| crystal | symmetry | system | measured | method | remark | result |
|---|---|---|---|---|---|---|
| tetragonal VPt<sub>3</sub>Zn<sub>2</sub>(110) slab | P4/mmm | 7.8 Å thick | - | GGA-PBEsol | - | E<sub>vac</sub> − E<sub>F</sub> 4.9 eV |
| Sc2InN | Cmcm | (001) surface, 4.5 Å film | - | HSE12 | - | computed bandgap 0.0 eV |
| tetragonal Ti<sub>3</sub>Co<sub>2</sub>Zn | P4/mmm | - | - | GGA-PBEsol | - | computed bandgap 0.0 eV |
| Y2Pt6Si | C2/m | (110) surface, 9.5 Å film | - | r2SCAN+SOC | - | density of states N(E) averaged over approximately E<sub>F</sub> ± 0.2 eV 0.461 states/eV per atom |
| tetragonal CrPd<sub>8</sub>(100) slab | I4/mmm | 16.4 Å thick | - | r²SCAN | not the ground state | specific surface energy 1.8 J/m2 |
| monoclinic In<sub>3</sub>GaAl<sub>2</sub>N<sub>6</sub> | C2 | - | - | GGA-PBEsol | - | heat of formation -0.5 eV per atom |
| cubic FrSnBr<sub>3</sub> | Pm-3m | neutral native francium interstitial, calculated in a cell of 35 atoms | - | HSE | - | computed widest DOS gap near the Fermi level E<sub>F</sub> 1.378 eV; computed energy gap between occupied and unoccupied states 0.000 eV |
| orthorhombic ZrAuGa(110) slab | Pnma | 5.2 Å thick | - | HSE | - | density of states N(E) averaged over approximately E<sub>F</sub> ± 0.2 eV 0.417 states/eV per atom |
| CaMnIrGe2 | I-4m2 | - | - | vdW-DF2 | doubtful: it includes the strain energy of another functional's geometry | heat of formation -0.4 eV per atom |
| orthorhombic ZrNb<sub>2</sub>MoS<sub>8</sub> | Imm2 | neutral interstitial hydrogen atom, calculated in a cell of 24 atoms | - | HISS | - | largest atomic spin magnetic moment 0.595 μ_B |
| InGaAl4N2P4 | Cm, no. 8 | - | - | r2SCAN-L | - | cell volume per atom 17 Å³/atom |
| monoclinic SnGe<sub>5</sub>C<sub>2</sub> | Cm | phosphorus-on-carbon substitution (next to 4 Ge), 1/8 substitution | - | OFR2 | doubtful: it includes the strain energy of another functional's geometry | substitution energy -1.4 eV |
| tetragonal SrAgZnSi<sub>2</sub> | I-4m2 | - | - | HSE03 | - | density of states N(E) averaged over approximately E<sub>F</sub> ± 0.2 eV 0.202 states/eV per atom |
| monoclinic RuO<sub>2</sub> | C2/m | - | RuO2 (P42/mnm): formation enthalpy = -305.1 kJ/mol (298 K, Kubaschewski thermochemical tables) | DFT-LDA | doubtful: it includes the strain energy of another functional's geometry | heat of formation -1.3 eV per atom |
| Pd6SiSb2 | P-62m | (10-10) surface, 12.1 Å film | - | HSE | - | computed bandgap 0.0 eV |
| rhombohedral PtAuBi<sub>2</sub>(11-20) slab | R-3m | 6.0 Å thick | - | HLE17 | - | E<sub>vac</sub> − E<sub>F</sub> 5.1 eV |
| tetragonal Sc<sub>4</sub>Sb<sub>4</sub>SeS<sub>3</sub> | I4mm | - | - | GGA-PBEsol | doubtful: the cell and its end members may not have kept one structure | enthalpy of mixing ΔH<sub>mix</sub> from the P4/nmm end members ScSbS and ScSbSe 5.828 meV/atom |
| tetragonal Nb<sub>5</sub>W<sub>4</sub> | I4/mmm | - | - | HSE | - | density of states N(E) averaged over approximately E<sub>F</sub> ± 0.4 eV 0.687 states/eV per atom |
| rhombohedral HfTaVC<sub>2</sub> | R3m | boron-on-carbon substitution (next to 3 Ta and 3 V), 1/14 substitution | - | r²SCAN | - | substitution energy 0.6 eV |
| rhombohedral In<sub>3</sub>AlP<sub>4</sub>(11-20) slab | R-3m | 9.5 Å thick | - | MS-PBEl | - | E<sub>vac</sub> − E<sub>F</sub> 4.8 eV |
| rhombohedral RhFeNi<sub>2</sub>O<sub>6</sub> | R3 | neutral nickel vacancy (site 1 of 2), relative to the pure elements, supercell of 40 atoms | - | r²SCAN | - | formation energy 3.1 eV |
| Zn7S3TeSe3 | Cm | - | - | MACE-MPA-0 (machine-learned potential) | - | cell volume per atom 23 Å³/atom |
| orthorhombic Hf<sub>3</sub>Ti<sub>2</sub>C<sub>5</sub> | Immm | - | - | optB88-vdW | - | density of states N(E) averaged over approximately E<sub>F</sub> ± 0.2 eV 0.139 states/eV per atom |
| monoclinic Ga<sub>2</sub>STe<sub>2</sub> | Cm | - | - | HSE | - | cell volume per atom 29 Å³/atom |
| tetragonal CaPdAuGa<sub>2</sub>(100) slab | P4/nmm | 4.2 Å thick | - | GGA-PBEsol | - | specific surface energy 1.0 J/m2 |
| hexagonal LaAg<sub>3</sub>In<sub>2</sub> | P6<sub>3</sub>/mmc | neutral lanthanum antisite on the indium site, relative to the pure elements, supercell of 36 atoms | - | GGA-PBEsol | - | formation energy 0.6 eV |
| orthorhombic La<sub>4</sub>Cd<sub>2</sub>Zn<sub>2</sub>SbP<sub>3</sub>O<sub>4</sub> | Fmm2 | - | - | HSE | doubtful: it includes the strain energy of another functional's geometry | enthalpy of mixing ΔH<sub>mix</sub> from the P-4m2 end members La<sub>2</sub>CdZnSb<sub>2</sub>O<sub>2</sub> and La<sub>2</sub>CdZnP<sub>2</sub>O<sub>2</sub> 12.95 meV/atom |
| Sr2PdZn | R3m | - | - | GGA-PBEsol | - | density of states N(E) averaged over approximately E<sub>F</sub> ± 0.4 eV 0.643 states/eV per atom |
| orthorhombic Ba<sub>6</sub>Mg<sub>2</sub>In | Fmmm | - | - | GGA-PBEsol | - | density of states N(E) averaged over approximately E<sub>F</sub> ± 0.2 eV 1.034 states/eV per atom |
| HoVO4 | I41/amd | (110) surface, 10.0 Å film | - | GGA-PBEsol | - | mean NN distance 1.797 Å; extent of the slab's atomic coordinates along the surface normal 9.467 Å; shortest interatomic distance d<sub>min</sub> 1.691 Å |
| Sr2CaLaIr | P4/mmm | Au substituting for Ir, 1 in 6 | - | MS0 | - | density of states N(E) averaged over approximately E<sub>F</sub> ± 0.4 eV 0.813 states/eV per atom |
| RbKAuP | Amm2 | - | - | HSE | - | computed widest DOS gap near the Fermi level E<sub>F</sub> 1.441 eV; computed energy gap between occupied and unoccupied states 1.441 eV |